Calculated properties

Within HSE06, Au1 F6 Tl1 [R-3m, No. 166] is found to have a volume of 17.8 Å³/atom. In experiments on Au1 F6 Tl1 (P41212), the volume is 14.27 Å³/atom (diffraction).
Within r2SCAN+U, Cd1 Ni1 O3 [P63/mmc, No. 194] is found to have a volume of 10.7 Å³/atom.
Cs3Rb3Y2F12 [R3] was studied in r²SCAN, where its volume equals 24.4 Å³/atom.
Within r2SCAN+rVV10, Bi3 H1 O4 S1 [Cmc21, No. 36] is found to have a volume of 15.2 Å³/atom.
Br2 Cl4 Sn3 [Pnma, No. 62] was studied in optB86b-vdW, where its volume equals 27.6 Å³/atom.
Within r2SCAN+U, Ni3MnCl8 [P2/m] is found to have a volume of 21.9 Å³/atom.
Ba1 O3 Ti1 [Cmc21, No. 36] was studied in r²SCAN, where its volume equals 13.3 Å³/atom. Measurements on Ba1 O3 Ti1 (R3m) find a volume of 12.85 Å³/atom (diffraction).
Fe1 Li3 O5 Pd1 [P21/m, No. 11] was studied in r2SCAN+U, where its volume equals 9.2 Å³/atom.
Within r²SCAN, half-Heusler UPtSn is found to have a volume of 24.7 Å³/atom. In experiments on it, the volume is 24.14 Å³/atom (diffraction).
Within r²SCAN, Ag1 Au1 La1 [Cmcm, No. 63] is found to have a volume of 24.1 Å³/atom.
Within r²SCAN, CsMgIrF6 [Imma] is found to have a volume of 15.6 Å³/atom.
Cr2 Ni3 O8 [R-3m, No. 166] was studied in r2SCAN+U, where its volume equals 10.5 Å³/atom.
Within r²SCAN, Li9 Si1 Sn2 [P-3m1, No. 164] is found to have a volume of 16.8 Å³/atom.
Cl2 Te1 Zn2 [I-4m2, No. 119] was studied in r2SCAN+D4, where its volume equals 25.7 Å³/atom.
Within r2SCAN+U, Cr1 O4 Rh1 Sr1 [P21/m, No. 11] is found to have a volume of 13.0 Å³/atom.
Within PBE, B7 Pt8 [Cm, No. 8] is found to have a volume of 13.9 Å³/atom.